First-principles data

* Ag3PO4 [Pmn21]: HSE06 calculated direct band gap 1.88 eV
* NiFe5O8 [R-3m], element: Fe: PBEsol+U+V average U value from linear response theory 6.31 eV, mean linear-response V (metal–ligand) 1.03 eV, d-state share of the valence band edge calculated with PBEsol+U+V 33 %
* B₂NbO₈Ta [I4̄m2, #119]: r²SCAN V/N 9 Å³ per atom
* KMn2CuP2 [I4/mmm]: r²SCAN mass density 3.68 g cm⁻³, cohesive energy (E_coh) 3.51 eV atom⁻¹
* Al₄C₄Gd [P3̄m1, #164]: r²SCAN V/N 13 Å³ per atom
* GeIrZr [Pnma, #62]: r²SCAN compression modulus 200 GPa
* RbLaF4 [P4/mmm]: r2SCANh calculated band gap 8.2 eV
* fluorite-type Ga₂Pt [Fm3̄m, #225]: r²SCAN E_form -0.6 eV atom⁻¹
* Ba₂CdCl₂Te₂ [P4̄m2, #115]: HSE06 calculated direct band gap 2.21 eV
* Al₅Ni₂Y₁₂ [Immm, #71], no spin: r²SCAN V/N 27 Å³ per atom
* FeO₆ReRh [P4̄2₁m, #113]: r2SCAN+rVV10 maximal altermagnetic spin-splitting energy 0.28 eV, mean altermagnetic spin-splitting energy ⟨ΔE⟩ 0.050 eV, energy gain of the most stable altermagnetic configuration over the lowest non-altermagnetic one 4.8 meV per magnetic atom
* InO₃Sc [R3̄, #148], start: r²SCAN: GW (G₀W₀@r2SCAN) calculated band gap 5.3 eV
* CaGa₂Se₄ [Cc, #9]: r2SCAN+D3 V/N 25 Å³ per atom; vs lab value: CaGa2Se4 (Fddd): volume 25.00 Å³/atom (diffraction)
* HfI₆RbZr₂ [P1̄, #2], no spin: r2SCAN+D3 V/N 35 Å³ per atom
* Ac2CoInO6 [C2/m]: r2SCAN+U compression modulus 171 GPa
* F₆Li₂MgSr [R3̄, #148]: HSE06 magnetic moment per atom 0.0 μ_B/atom